Calculated properties

Calculations on BaSbO3 (C2/m) with HSE06 yield a volume of 15.2 Å³/atom.
With PBEsol, we obtain for LaCuZnGe2 (I-4m2) a volume of 18.3 Å³/atom.
Calculations on Al3P2As (#71) with GFN1-xTB (tight binding) yield a volume of 16.9 Å³/atom.
Calculations on TeP2O6F2 (#147) (+1% isotropic strain within the (0001) plane) with SevenNet-l3i5+D3(BJ) (machine-learned potential) yield a volume of 14.5 Å³/atom.
Calculations on RhPd intermetallic (#141) with r²SCAN yield a volume of 14.3 Å³/atom.
With PET-OMat-S (machine-learned potential), we obtain for Pb4CdS2Se3 (R-3m) a volume of 27.5 Å³/atom.
With PBEsol, we obtain for aluminate sodalite Sr4Al6O12S a volume of 17.3 Å³/atom.
With LDA, we obtain for La2PtCuAl4 intermetallic (#38) a volume of 19.9 Å³/atom.
Measurements on C10H4N2S2 (P21/c) find a volume of 12.86 Å³/atom (293 K, diffraction). With PET-OMat-S+D3(BJ) (machine-learned potential), we obtain for C10H4N2S2 (P21/c) a volume of 12.1 Å³/atom.
Calculations on ZrTe2 (zirconium ditelluride) (#194) with r2SCAN+D3(BJ) yield a volume of 31.3 Å³/atom.
With SevenNet-l3i5 (machine-learned potential), we obtain for PtCu3Al3 intermetallic (#160) a volume of 13.8 Å³/atom.
With r²SCAN, we obtain for ZnIn2GeO6 (P-6m2) a volume of 12.0 Å³/atom.
Calculations on C2HCl5 (#14) with PET-OMAD-S+D3(BJ) (machine-learned potential) yield a volume of 19.3 Å³/atom.
As measured, C20H14N4 (P-1) at ambient pressure has a volume of 10.10 Å³/atom (150 K, diffraction). With PET-OMAD-S+D3(BJ) (machine-learned potential), we obtain for C20H14N4 (P-1) (at 6 GPa) a volume of 7.4 Å³/atom.
With r2SCAN+D3(BJ), we obtain for lithium lanthanum arsenide (Li3LaAs2) (#164) a volume of 18.9 Å³/atom.
Calculations on titanium silicide (Ti5Si) (#155) (pressurized to 2.5 GPa) with PET-OMAD-S (machine-learned potential) yield a volume of 15.4 Å³/atom.
Calculations on zinc-blende Si0.5Ge0.5 (#216) (under uniaxial strain of -2.4% in the [001] direction) with MACE-MPA-0 (machine-learned potential) yield a volume of 21.5 Å³/atom.
With Stillinger-Weber (force field), we obtain for Zn3SSeTe (Imm2) (+3% uniaxial strain along [010]) a volume of 24.1 Å³/atom.
Calculations on palladium copper germanide (Pd4Cu3Ge) (#139) (-1.2% isotropic strain within the (001) plane) with r²SCAN yield a volume of 13.4 Å³/atom.
Calculations on Sr4PbSeI2 (#10) with PBEsol yield a volume of 36.7 Å³/atom.
With PBEsol, we obtain for vanadium chromium germanide (V3Cr3Ge2) (#155) a volume of 12.2 Å³/atom.
With PBEsol, we obtain for RhNi intermetallic (#141) a volume of 12.1 Å³/atom.
With PBEsol, we obtain for Ti2MoCo6Ni3 (R3m) a volume of 11.1 Å³/atom.
With MACE-MPA-0 (machine-learned potential), we obtain for RuPd3Ge2Si2 (#99) (-0.75% isotropic strain within the (001) plane) a volume of 14.7 Å³/atom.
With MS-PBEl, we obtain for Mg5Zr3 intermetallic (#139) (-4.5% isotropic strain within the (001) plane) a volume of 21.5 Å³/atom.
Calculations on Cr2Cu4Al5In3 (C2) with PET-OMat-S (machine-learned potential) yield a volume of 16.9 Å³/atom.
With r²SCAN, we obtain for potassium ruthenium oxide (KRuO3) (#221) a volume of 11.6 Å³/atom.
With PBEsol, we obtain for ordered ZrNbAl0.5Ga0.5 (#74) a volume of 18.7 Å³/atom.
With PET-OMAD-S (machine-learned potential), we obtain for BaLuP2O8 (#164) (-2% isotropic strain within the (0001) plane) a volume of 15.2 Å³/atom.
Calculations on Be4FeGe (F-43m) with MACE-MPA-0 (machine-learned potential) yield a volume of 8.8 Å³/atom.
Experimentally, unstrained YbAsO4 (I41/amd) has a volume of 12.64 Å³/atom (293 K, diffraction). Calculations on YbAsO4 (I41/amd) (+1.5% uniaxial strain along [001]) with MACE-MPA-0 (machine-learned potential) yield a volume of 14.3 Å³/atom.
Calculations on Ni2AuCuIn2 intermetallic (#187) with r²SCAN yield a volume of 15.6 Å³/atom.